Computed values

ScP2S6 (space group R3) by r2SCAN+rVV10 → volume-normalised absorption cross-section of a small spherical particle in water over 400–700 nm 2.3 μm²/μm³, volume-normalised absorption cross-section of a small spherical particle in water over 700–1350 nm 6.7 μm²/μm³
Cs2Rb3TlCl6 (space group C2/m) by HSE06 → calculated lowest direct bandgap 5.28 eV, bandgap calculated with spin–orbit coupling (SOC) 4.96 eV, calculated lowest direct bandgap including spin-orbit interaction 4.99 eV
Nb5Al2Sb (space group I4/mcm) by r2SCAN → occupation n_5p per Sb atom 3.3, antimony 5p band centre (filled states only, Fermi level at zero) -4.26 eV
C13H14N2O3S (space group P-1) by r2SCAN+rVV10 → hole mass m_h at 12 degrees from [1−10] 3.0 m_0, effective hole mass along a direction tilted 15° from the normal to the a–b plane 5.6 m_0, hole mass m_h at 8 degrees from [110] 26 m_0
Y6Ge3Se2S (space group C2/m) by r2SCAN → ρλ product along the least favorable axis 79.3 ×10⁻¹⁶ Ω m²
Cu3Nb(PO4)4 (space group Pm) by r2SCAN → volume scaling exponent of the magnetic moment 0.04, bulk modulus (K) 47.2 GPa
Li3CaReN3 (space group R-3) by r2SCAN → formation energy -0.8 eV atom⁻¹
TiPt2 (space group Cmcm) by r2SCAN → electronic density of states at the Fermi level N(E_F) 0.82 per eV per atom
TaMoZn4 (space group F-43m) by r2SCAN → Im ε_inter at ħω = 0.5 eV 33, Im ε_inter at ħω = 0.75 eV 30, Im ε_inter at ħω = 1 eV 24, Im ε_inter at ħω = 1.25 eV 34, Im ε_inter at ħω = 1.5 eV 24, Im ε_inter at ħω = 2 eV 21
Sr2Au2Pb (space group Cmmm) by r2SCAN → plasma frequency ω_p 4.76 eV, √⟨v_F²⟩ 7.33 ×10⁵ m/s, bulk resistivity × electron mean free path 17.0 ×10⁻¹⁶ Ω m², lowest Drude plasma frequency 3.90 eV, maximum plasma frequency 5.26 eV, best-axis ρλ 12.7 ×10⁻¹⁶ Ω m²
Ag5MnCl12 (space group C2/m) by r2SCAN+rVV10 → distance between the nearest manganese and chlorine atoms 2.29 Å, distance between the nearest silver and chlorine atoms 2.41 Å
CaNi2Si2 (space group I4/mmm) by r2SCAN → interband ε_2 averaged over 800–2500 nm 27
Ag2Mn3(P2O7)2 (space group P-1) by r2SCAN+U → mean atomic volume 12 A^3/atom [experiment: volume = 12.12 Å³/atom (diffraction)]
KPu2F6 (space group I4/mmm) by r2SCAN+U → site-projected magnetic moment of Pu 4.83 μ_B
Mg2Rh2Ge (space group P4/mbm) by r2SCAN → calculated bandgap 0.0 eV
Ti4TaMo (space group C2/m) by r2SCAN → largest on-site spin moment (sphere-integrated) 0.22 μ_B
Ag3TaI2F6 (space group C2/m) by r2SCAN → occupation n_2p per F atom 5.5, normalized first moment of the occupied F 2p projected density of states about the VBM -4.83 eV
ordered Ba0.5Sr0.5Pd (space group Pmc2_1) by r2SCAN → occupation n_5p per Ba atom 6.0, barium 5p band centre (filled states only, Fermi level at zero) -13.54 eV, occupation n_4d per Pd atom 9.7, palladium 4d band centre (filled states only, Fermi level at zero) -2.35 eV
UCr5P3 (space group P2_1/m) by r2SCAN → U 6d projected DOS at the Fermi level (states/eV per U atom) 0.32, U 5f projected DOS at the Fermi level (states/eV per U atom) 0.87, Cr 3d projected DOS at the Fermi level (states/eV per Cr atom) 0.51, P 3p projected DOS at the Fermi level (states/eV per P atom) 0.070
Pd12Cu3Ag (space group P4/mmm) by r2SCAN → mean atomic volume 14 A^3/atom
SrNi2Ga9 (space group P6/mmm) by r2SCAN → occupation n_3d per Ni atom 8.8, nickel 3d band centre (filled states only, Fermi level at zero) -3.00 eV, occupation n_4s per Ga atom 1.1, gallium 4s band centre (filled states only, Fermi level at zero) -6.61 eV, occupation n_4p per Ga atom 2.1, gallium 4p band centre (filled states only, Fermi level at zero) -4.28 eV
Cs2EuV4O12 (space group P4/mmm) by HSE06 → calculated lowest direct bandgap 0.53 eV
CaCuIn5 (space group P4/mmm) by r2SCAN → volume-normalised absorption cross-section of a small spherical particle in water over 400–700 nm 12 μm²/μm³, volume-normalised absorption cross-section of a small spherical particle in water over 700–1350 nm 2.8 μm²/μm³
Ba2AuGe3 (space group Fmmm) by r2SCAN → bulk modulus B_0 53 GPa
CaFe3Ti4O12 (space group Im-3) by r2SCAN+U → electron DOS effective mass 1.0 m_0, N_C (300 K) 2.5e+19 per cm³, energy of the next same-spin conduction band above the lowest conduction band 0.00 eV, absolute energy difference between the majority- and minority-spin conduction band edges 0.05 eV, hole mass 4.0 m_0, hole density-of-states effective mass 4.6 m_0
Mg3Pt4Cu (space group P4/mmm) by r2SCAN → electronic density of states at the Fermi level N(E_F) 0.24 per eV per atom
C15H14O7 (space group P2_1) by r2SCAN+rVV10 → E_hull 265 meV/atom, cohesive energy per atom 5.03 eV atom⁻¹, crystal density 1.54 g/cc
CoC8O4F4·4H2O (space group P-1) by r2SCAN+U+rVV10 → E_hull 202 meV/atom, crystal density 2.27 g/cc
BaMo2(PO4)3 (space group R-3c) by r2SCAN+U → reflectance at a wavelength of 450 nm 7 %, reflectance at a wavelength of 550 nm 8 %, reflectance at a wavelength of 633 nm 7 %, reflectance at a wavelength of 650 nm 7 %
YAl3Cl12 (space group P3_112) by r2SCAN+rVV10 shifted to the HSE06 gap → direct absorption onset at α = 1 μm⁻¹ 5.59 eV, calculated absorption onset relative to the band gap 0.04 eV, direct absorption onset at α = 10 μm⁻¹ 7.05 eV, optical absorption coefficient for vertical transitions at a wavelength of 589 nm 0.00 per μm, ideal solar cell efficiency for a 0.5 μm thick absorber with direct absorption only 0.0 %
Ag8TeCl6 (space group R-3) by r2SCAN → occupation n_4d per Ag atom 9.9, normalized first moment of the occupied Ag 4d projected density of states about the VBM -2.99 eV, occupation n_5s per Te atom 1.8, normalized first moment of the occupied Te 5s projected density of states about the VBM -11.20 eV, occupation n_5p per Te atom 4.8, normalized first moment of the occupied Te 5p projected density of states about the VBM -2.59 eV
BaYMnSe4 (space group P-1) by r2SCAN → average on-site plus induced spin moment μ_s per Mn 4.62 μ_B